Calculations on lithium perchlorate (space group Pnma, No. 62) with rev-vdW-DF2 yield a cell parameter a of 8.695 Å, a lattice constant b of 6.792 Å and a lattice parameter c of 4.841 Å. Measurements on it find a = 8.657, b = 6.913, c = 4.832 Å (diffraction, on the paper's own axes).
With optB88-vdW, we obtain for gold trichloride (space group P2$_1$/c, No. 14) a cell parameter a of 6.452 Å, a lattice constant b of 11.038 Å, a lattice parameter c of 6.458 Å and a crystallographic angle β of 113.93 °. When AuCl3 (P21/c) is measured, a = 6.57, b = 11.04, c = 6.44 Å (X-ray cell quoted from Acta Cryst. 11, on the paper's own axes).
With B3LYP, we obtain for AuTeI (space group P2$_1$/c, No. 14) (remark: it relaxed far from the starting structure) a cell parameter a of 12.371 Å, a lattice constant b of 8.062 Å, a lattice parameter c of 7.472 Å and a crystallographic angle β of 91.68 °. In the lab, AuTeI (P21/c) shows a = 7.313, b = 7.624, c = 7.255 Å (crystal structure determination, on the paper's own axes).
With r2SCANh, we obtain for Pb$_5$S$_2$I$_6$ (space group C2/m, No. 12) a cell parameter a of 14.740 Å, a lattice constant b of 4.484 Å, a lattice parameter c of 14.844 Å and a crystallographic angle β of 98.45 °. When it is measured, a = 14.338, b = 4.437, c = 14.552 Å (single crystal, single-crystal X-ray diffraction, on the paper's own axes).
Calculations on kyawthuite (bismuth antimonate) with PBE+D3 yield a cell parameter a of 12.059 Å, a lattice constant b of 4.958 Å, a lattice parameter c of 5.519 Å and a crystallographic angle β of 105.88 °. When it is measured, b = 4.889 Å (powder XRD, on the paper's own axes).
With vdW-DF3-opt2, we obtain for tungsten(VI) oxytetrachloride (space group I4, No. 79) a cell parameter a of 8.397 Å and a lattice parameter c of 3.883 Å. Experiment gives it a = 8.48, c = 3.99 Å.
With optB88-vdW, we obtain for Ba$_2$B$_6$O$_9$(OH)$_4$ (space group P2$_1$, No. 4) a cell parameter a of 6.838 Å, a lattice constant b of 8.745 Å, a lattice parameter c of 8.462 Å and a crystallographic angle β of 100.69 °.
With r2SCAN0, we obtain for ottemannite ditin trisulfide a cell parameter a of 9.161 Å, a lattice constant b of 3.727 Å and a lattice parameter c of 14.575 Å. Measurements on it find a = 8.864, b = 3.747, c = 14.02 Å (diffraction, on the paper's own axes).
Calculations on chalcopyrite-type zinc tin antimonide with r2SCAN0 yield a cell parameter a of 6.283 Å and a lattice parameter c of 12.592 Å. In experiments on ZnSnSb2 (I-42d), a = 6.273, c = 12.546 Å (chalcopyrite, 298 K).
Calculations on 3R-indium(II) selenide with optB86b-vdW yield a cell parameter a of 4.046 Å and a lattice parameter c of 25.135 Å. As measured, it has a = 4 Å (rhombohedral, X-ray diffraction).
With r2SCAN meta-GGA, we obtain for RbCaF3 (space group Pm-3m) a cell parameter a of 4.447 Å. Measurements on it find a = 4.452 Å.
With rev-vdW-DF2, we obtain for ThSi2-type uranium disilicide a cell parameter a of 3.890 Å and a lattice parameter c of 14.173 Å. In the lab, it shows a = 3.98 Å (X-ray diffraction).
Calculations on AlB2-type magnesium diboride (space group P6/mmm, No. 191) with r2SCAN+rVV10 yield a cell parameter a of 3.066 Å and a lattice parameter c of 3.506 Å. As measured, it has a = 3.083, c = 3.521 Å (AlB2 type).
Calculations on tetragonal CeC2 (space group I4/mmm) with vdW-DF-cx yield a cell parameter a of 3.721 Å and a lattice parameter c of 6.283 Å. As measured, it has a = 3.88, c = 6.46 Å (CaC2 type).
Calculations on Bi2I4O13 (space group P212121) with MS2 yield a cell parameter a of 5.741 Å, a lattice constant b of 12.337 Å and a lattice parameter c of 16.895 Å. Measurements on Bi2I4O13 (P212121) find a = 5.683, b = 12.394, c = 16.849 Å (163 K, diffraction, on the paper's own axes).
Calculations on spinel CoCr2O4 (space group Fd-3m) with r2SCAN+D3 (remark: D3 may have made this false) yield a cell parameter a of 8.293 Å. Experimentally, it has a = 8.34 Å (H1_1 (spinel type), diffraction).
Calculations on Pd2Si (space group P-62m) with r2SCAN-L yield a cell parameter a of 6.501 Å and a lattice parameter c of 3.543 Å. As measured, it has a = 6.493 Å (Fe2P type).
With BEEF-vdW, we obtain for fluorite-type lanthanum dihydride a cell parameter a of 5.684 Å. When it is measured, a = 5.667 Å (fluorite, X-ray diffraction).
With revPBE+D3, we obtain for 3R-copper(I) aluminate a cell parameter a of 2.840 Å and a lattice parameter c of 17.058 Å. Experimentally, it has a = 2.86, c = 16.94 Å (3-layer polytype, powder).
With r2SCAN+rVV10, we obtain for schafarzikite (FeSb$_2$O$_4$) a cell parameter a of 8.578 Å and a lattice parameter c of 5.847 Å. In the lab, it shows a = 8.616, c = 5.921 Å (powder).
Calculations on Sr$_2$SnS$_3$F$_2$ (space group Pnma, No. 62) with AM05 yield a cell parameter a of 5.932 Å, a lattice constant b of 18.893 Å and a lattice parameter c of 5.944 Å. Experimentally, Sr2SnS3F2 (Pnma) has a = 5.936, b = 18.842, c = 5.949 Å (diffraction, on the paper's own axes).
With optB88-vdW, we obtain for δ-NaAsSe$_2$ a cell parameter a of 5.860 Å, a lattice constant b of 24.225 Å and a lattice parameter c of 11.870 Å. Experimentally, it has a = 5.83, b = 24.27, c = 11.82 Å (diffraction, on the paper's own axes).
With DFT (PBEsol), we obtain for HoPt$_3$ (space group Pm-3m, No. 221) a cell parameter a of 4.046 Å. As measured, it has a = 4.058 Å (ordered Cu3Au type).
With PBE+D3, we obtain for chalcopyrite ZGP a cell parameter a of 5.431 Å and a lattice parameter c of 10.711 Å. When it is measured, a = 5.465, c = 10.771 Å (chalcopyrite, 298 K).